DFT results

According to LDA, K2SiF6 (potassium fluorosilicate) in No. 225 has an atomic volume of 13 Å³/atom. Experiment gives K2SiF6 (Fm-3m) a volume of 14.95 Å³/atom (298 K, diffraction).